DFT results

Calculations on the (110) facet of tetragonal Zn$_{3}$MnS$_{4}$ (I$\bar{4}$2m) with DFT-r2SCAN yield a surface energy of 0.57 J/m2. With DFT-HSE06, we obtain for orthorhombic SbHPOCl$_{3}$F$_{6}$ (Pnma) a calculated least direct gap of 6.70 eV. Calculations on monoclinic Li$_{2}$AgF$_{5}$ (C2/c) with DFT-HSE06 yield a calculated least direct gap of 2.20 eV. With a learned potential, quasi-harmonic to first order, on a structure that the potential relaxed and DFT didn't, we obtain for monoclinic MgScAlO$_{4}$ (P2/m) a mean linear thermal expansion at 300 K by a learned potential of 6.3 10⁻⁶/K, a mean linear thermal expansion from 300 to 1000 K by a learned potential of 8.1 10⁻⁶/K, a mean Grüneisen parameter at 300 K by a learned potential of 1.23 and a thermal pressure coefficient at 300 K by a learned potential of 3.32 MPa/K. In the lab, MgScAlO4 (R-3m) shows a linear thermal expansion coefficient of 12.2 10⁻⁶/K (along c). With DFT-HSE06, we obtain for orthorhombic CaLuCuS$_{3}$ (Cmcm) a calculated least direct gap of 2.54 eV, a density of 5.15 g/cm³ and an energy above competing phases of -1 meV/atom. Calculations on monoclinic InVO4 (C2/m) with DFT-r2SCAN yield a calculated least direct gap of 3.46 eV. Calculations on V2B (I4/mcm) with DFT-r2SCAN yield a shear modulus of 208 GPa and a Young's modulus of 490 GPa. With DFT-r2SCAN, we obtain for Ca2TiSnGe2O10 (P-1, #2) a bulk modulus of 115 GPa. With a photovoltaic cell's simulation (drift-diffusion, with HSE06's gap and AMSET on r2SCAN's bands), we obtain for BaMgPF (P4/nmm) a cell efficiency under the laser at 638 nm of 0.00 %. With DFT-r2SCAN, we obtain for monoclinic NaGeTaO$_{5}$ (C2/c) a volume of 12.8 Å³/atom. When it is measured, the volume is 12.84 Å³/atom (diffraction). With r2SCAN+U+rVV10, we obtain for monoclinic Sr$_{4}$Cu$_{2}$O$_{7}$ (P2$_{1}$/c) a shear modulus of 62 GPa and a Young's modulus of 156 GPa. Calculations on monoclinic K$_{4}$Na$_{2}$TeO$_{6}$ (P2$_{1}$/c) with DFT-r2SCAN yield a calculated band gap of 3.13 eV.